We ran HSE06 on Cd2Zn3SSe4 [R3m, rhombohedral] and found that its calculated energy gap is 1.84 eV.
When GaNbO4 [F-43m] (+0.75% uniaxial strain along [110]) is calculated with PBEsol, the softest optical mode frequency at q = 0 (negative if unstable) is 25.83 cm-1, the mean electronic dielectric constant ε∞ is 2.461 and the directionally averaged long-wavelength refractive index is 1.569.
In experiments on unstrained AgInSe2 (I-42d), the band gap is 1.2 eV (powder, optical band gap). When chalcopyrite silver indium selenide ((110)-plane biaxial strain: +1%) is calculated with PBEsol, the calculated energy gap is 0.00 eV.
When PtPbBiO6 [P312, trigonal] ((0001)-plane biaxial strain: +1.2%) is calculated with SevenNet-0 (machine-learned potential), the atomic volume is 15.3 A^3/atom.
When CaCd3F8 [Pm-3m, cubic] is calculated with HSE06+BSE, the index of refraction at 589 nm (excitons included) is 1.657.
We ran HSE06 on Co2FeSn [P4/mmm] and found that its calculated energy gap is 0.00 eV.
We ran r²SCAN on molybdenum triboride (MoB3) [R-3m, rhombohedral] ((0001)-plane biaxial strain: +2.4%) and found that its softest optical mode frequency at q = 0 (negative if unstable) is 240.3 cm-1.
When BaInCu2 [R3m, rhombohedral] is calculated with SevenNet-l3i5 (machine-learned potential), the bulk modulus B0 is 44 GPa.
We ran r2SCAN+rVV10 on GaSiTe3 [C2/m, monoclinic] and found that its softest optical mode frequency at q = 0 (negative if unstable) is 51.44 cm-1.
When YAlSi [I41md] is calculated with vdW-DF-cx, the calculated energy gap is 0.00 eV.
We ran PET-OMAD-S (machine-learned potential) on Ga2PSb [C2/m, monoclinic] (remark: doubtful) and found that its Voigt–Reuss–Hill shear modulus is 23.43 GPa, its E_Hill is 63.25 GPa, its Voigt-Reuss-Hill Poisson ratio ν_VRH is 0.350, its longitudinal wave velocity of the polycrystalline aggregate is 4.065 km/s, its vt (polycrystal) is 1.954 km/s and its ΘD (elastic) is 241.9 K.
We ran r²SCAN on BaFe2C2 [I4/mmm] (+3% biaxial strain in the (001) plane) and found that its atomic volume is 14.3 A^3/atom.
When MgSnF6 [R-3] is calculated with r2SCAN+SOC, the atomic volume is 11.4 A^3/atom.
When NaAgPtBr6 [P312, trigonal] is calculated with PBEsol (remark: doubtful), the direction-averaged hole mass mh (harmonic mean) is 1.478 m₀.
We ran r²SCAN on cubic PbMoO3 and found that its DOS within ~0.4 eV of EF is 0.448 states/eV per atom and its highest Γ-point phonon frequency of the simulation cell is 645.1 cm-1.
We ran HSE06 on Fe2SnGe [Immm] (remark: doubtful: it relaxed to a cell whose proportions differ from the given one's by over 8%) and found that its atomic volume is 13.1 A^3/atom.